Simulation summary

| Formula | Symmetry | Case | Theory | Remark | Theoretical minimum direct band gap [eV] | experimental value |
|---|---|---|---|---|---|---|
| α-Ga2O3 | R-3c | (0001) surface, 4.5 Å film | SCAN | - | 2.830 | bulk Ga2O3 (corundum, R-3c): smallest direct gap 5.32 eV |
| Ge2Sc2Se5 | P-3m1 | - | hybrid DFT (HSE06) | - | 1.168 | - |
| HgZnSSe | P3m1 | (11-20) surface, 4.0 Å film | DFT (PBE) | - | 2.305 | - |
| brucite H2MgO2 | - | two-dimensional (2D) nanosheet, 2 layers | HSE06@PBE | - | 5.022 | - |
| gallium monosulfide (GaS) | R-3m, no. 166 | - | HSE06@PBE | doubtful: the step to a band edge, which was taken from another method's bands, may not hold here | 2.350 | GaS (3-layer polytype, R-3m): band gap 2.55 eV (film, room-temperature photoluminescence) |
| 3R-ZrCl2 | R3m | sheet, 2 layers | PBE+rVV10L | - | 1.540 | - |
| (0001) GaInO3 surface | R-3, no. 148 | 4.7 Å film | PBE+D3 | - | 1.451 | bulk GaInO3 (β-Ga2O3 type, C2/m): band gap 3.3 eV (approximate) |
| 3R-WS2 | R3m | sheet, 3 layers | rSCAN | - | 1.868 | bulk WS2 (3R, R3m): smallest direct gap 2.06 eV (77 K, A exciton transition energy, exciton binding not added) |
| TiPbBr6 | R3, no. 146 | - | DFT (LDA) | - | 1.360 | - |
| AlGa2PAs2 | P3m1, no. 156 | - | DFT (LDA) | - | 0.793 | - |
| (11-20) AlGaNAs surface | R3m, no. 160 | 3.5 Å film | DFT (LDA) | - | 2.186 | - |
| lithium calcium orthosilicate (Li2CaSiO4) | I-42m, no. 121 | (100) facet, 12.6 Å film | SCAN | doubtful: the cell may not be fully relaxed | 4.322 | - |
| potassium yttrium tetrafluoride (KYF4) | R-3m, no. 166 | (11-20) facet, 5.9 Å film | HSE06@PBE | - | 8.371 | - |
| Sn3GeSe8 | P2/m, no. 10 | two-dimensional (2D) nanosheet, 1 layer | r2SCAN+D3(BJ) | - | 0.818 | - |
| GeSiO4 | Pmn21, no. 31 | - | DFT (r2SCAN) | - | 4.021 | - |
| GaIn2N3 | Cmc21, no. 36 | - | HSE06@PBE | - | 1.088 | - |
| low quartz (silicon(IV) oxide) | - | (0001) facet, 5.5 Å film | HSEsol | - | 5.224 | bulk SiO2 (P42/mnm): optical gap 8.75 eV (single crystal, 290 K, optical absorption threshold) |
| SnGe2Te3 | Cm | (010) surface, 4.2 Å film | DFT (PBEsol) | - | 0.615 | - |
| magnesium silicon nitride (MgSiN2) | P3m1, no. 156 | (11-20) facet, 9.3 Å film | HSE06@PBE | - | 3.052 | MgSiN2 (Pna21): smallest direct gap 6.35 eV (film, optical transmittance) |
| (11-20) AlGaAs2 surface | P3m1, no. 156 | 4.0 Å film | DFT (PBEsol) | - | 1.972 | - |
| (110) Ge2N2O surface | Imm2, no. 44 | 5.9 Å film | hybrid DFT (HSE06) | - | 3.004 | - |
| zinc-blende GaP | F-43m | (110) surface, 9.7 Å film | PBE0@PBE | - | 3.082 | bulk GaP (F-43m): smallest direct gap 2.77 eV (E0 transition) |
| thortveitite-type In2Ge2O7 | C2/m | - | HSE06@PBE | - | 3.441 | band gap 4.43 eV |
| SiSSe | P3m1, no. 156 | two-dimensional (2D) nanosheet, 2 layers | HSE03 | - | 1.819 | - |